{"compound": "BaSrTi₂O₆", "space_group": "R3m", "system": "F(O) (5-fold site), 1-in-18 replacement", "method": "DFT-PBEsol", "ΔE_sub [eV]": -0.63}
{"compound": "Ta₃Mo₃Al₂C₄", "space_group": "P3m1", "method": "DFT-r2SCAN", "D(E) averaged from about 0.4 eV below to about 0.4 eV above EF [states/eV per atom]": 0.474}
{"compound": "ScSbSeTe₂", "system": "two-dimensional structure", "method": "vdW-DF-cx", "EA [eV]": 4.36}
{"compound": "C40 NbSi2", "space_group": "P6222", "system": "(0001) surface, 6.6 Å film", "method": "DFT-PBEsol", "D(E) averaged from about 0.2 eV below to about 0.2 eV above EF [states/eV per atom]": 0.890}
{"compound": "ordered Mo₀.₂₅W₀.₇₅S₂", "system": "two-dimensional structure", "method": "GFN1-xTB (tight binding)", "theoretical band gap [eV]": 1.94}
{"compound": "NiAgAl2", "space_group": "C2/m", "method": "EAM (force field)", "remark": "doubtful: it relaxed to a cell whose proportions differ from the given one's by over 8%; without LO-TO splitting", "highest optical phonon frequency at Γ [cm^-1]": 307}
{"compound": "antifluorite Mg₂Ge", "system": "In(Ge), 1-in-8 replacement", "method": "DFT-PBEsol", "remark": "doubtful", "M_tot per cell [Bohr magnetons]": 0.331, "largest on-site spin moment [Bohr magnetons]": 0.036}
{"compound": "ZrSiC2", "space_group": "R3m", "system": "In substituting for Si, 1 in 7", "method": "revTPSS", "remark": "doubtful: it includes the strain energy of another functional's geometry", "ΔE_sub [eV]": 1.80}
{"compound": "MgIn2S4", "space_group": "Fd-3m", "method": "SevenNet-0 (machine-learned potential)", "volume per atom [Å3/atom]": 23.0, "observed": "volume = 21.80 Å³/atom (diffraction)"}
{"compound": "CoTi", "system": "(110) slab, around 8 angstroms thick, outermost titanium swapped out for zirconium", "method": "DFT-r2SCAN", "WF [eV]": 3.53}
{"compound": "Cu₂Zn (001)", "space_group": "Cmcm", "system": "5.5 Å thick film", "method": "PET-MAD-S 1.6 (machine-learned potential)", "specific surface energy [J m⁻²]": 1.61}
{"compound": "GeSb₂Se₄", "space_group": "R3m", "system": "two-dimensional structure, 2-layer stack", "method": "DFT (LDA)", "remark": "doubtful", "WF [eV]": 4.80}
{"compound": "ordered Sn₀.₂₅Si₀.₇₅O₂", "space_group": "C2/m", "method": "DFT-PBEsol", "volume per atom [Å3/atom]": 8.9}
{"compound": "WMoSSe₃", "space_group": "P3m1", "system": "Mo(W)[0], relative to the pure elements, supercell of 24 atoms", "method": "rev-vdW-DF2", "defect formation enthalpy ΔHf [eV]": -0.41}
{"compound": "In4SbAs3", "space_group": "P-43m", "method": "DFT-PBE", "volume per atom [Å3/atom]": 31.3}
{"compound": "KRbSr₂Cl₆", "space_group": "Cmmm", "method": "DFT-r2SCAN", "remark": "doubtful", "orientationally averaged effective hole mass (harmonic average) [m0]": 2.065}